DFT results

AlIn2GaN2As2 (space group P2, no. 3), [010] axis strained uniaxially by +0.8% / GGA-PBE / D(E) averaged from about 0.2 eV below to about 0.2 eV above EF 0.164 states/eV per atom / strain energy 0.230 meV atom⁻¹ / uniaxial stress (+ tensile, − compressive) 0.428 GPa
ThGa (space group R-3m, no. 166) / GGA-PBEsol / D(E) averaged from about 0.2 eV below to about 0.2 eV above EF 0.787 states/eV per atom / average Fermi velocity 5.200 10⁵ m/s / relative energy E_rel (reference: Pnma structure) 317.6 meV atom⁻¹
Mg3Au (space group P63/mmc, no. 194), +0.8% (0001) biaxial strain / GGA-PBEsol / D(E) averaged from about 0.2 eV below to about 0.2 eV above EF 0.310 states/eV per atom / strain energy 1.107 meV atom⁻¹ / average in-plane stress (tensile positive) 1.196 GPa
YPt2Ga2 (space group I4/mmm, no. 139), under biaxial strain of -4.5% in the (110) plane, other dimensions fixed / RPBE / D(E) averaged from about 0.2 eV below to about 0.2 eV above EF 0.488 states/eV per atom
NbMoN2 (space group P-3m1, no. 164) / GGA-PBEsol / D(E) averaged from about 0.2 eV below to about 0.2 eV above EF 0.393 states/eV per atom / average Fermi velocity 6.106 10⁵ m/s / arithmetic mean of the Voigt and Reuss shear moduli 224.0 GPa / isotropic Young's modulus in the Voigt–Reuss–Hill (VRH) scheme 555.4 GPa / elastic modulus C11 560.0 GPa / elastic modulus C12 234.9 GPa
CdSnSb2 (space group P3m1, no. 156), +3% uniaxial deformation along [0001], cell otherwise fixed / r²SCAN / D(E) averaged from about 0.2 eV below to about 0.2 eV above EF 0.241 states/eV per atom / strain energy 6.428 meV atom⁻¹ / uniaxial stress (+ tensile, − compressive) 1.992 GPa
ScVBr6 (space group P-31m, no. 162) / GGA-PBE / D(E) averaged from about 0.2 eV below to about 0.2 eV above EF 0.745 states/eV per atom / spin polarisation near the Fermi level 100 % / maximum spin magnetic moment on a single atom 1.770 Bohr magnetons
NbWSi4 (space group C2/m, no. 12) / r²SCAN / D(E) averaged from about 0.2 eV below to about 0.2 eV above EF 0.243 states/eV per atom
MnTe (space group Fm-3m) / GGA-PBEsol (remark: not the ground state) / D(E) averaged from about 0.2 eV below to about 0.2 eV above EF 0.748 states/eV per atom / average Fermi velocity 5.205 10⁵ m/s / spin polarisation near the Fermi level -36.32 % / maximum spin magnetic moment on a single atom 3.877 Bohr magnetons [experiment: MnTe (hexagonal NiAs type, P63/mmc): ordered moment 4.8 μB (for Mn, neutron diffraction)]
TaMoS4 (space group P-6m2, no. 187), shear strain of +1.5% between the [1-100] and [11-20] directions / PBE+D3(BJ) / D(E) averaged from about 0.2 eV below to about 0.2 eV above EF 0.386 states/eV per atom / strain energy 1.030 meV atom⁻¹ / shear stress component 1.159 GPa
NiCu2Zn (space group P4/mmm), +1% biaxial strain in the (001) plane / GGA-PBE / D(E) averaged from about 0.2 eV below to about 0.2 eV above EF 0.279 states/eV per atom / average Fermi velocity 6.468 10⁵ m/s
LaAg (space group Pm-3m, no. 221), lattice fixed to that of LaHg / r²SCAN / D(E) averaged from about 0.2 eV below to about 0.2 eV above EF 0.827 states/eV per atom / average Fermi velocity 5.314 10⁵ m/s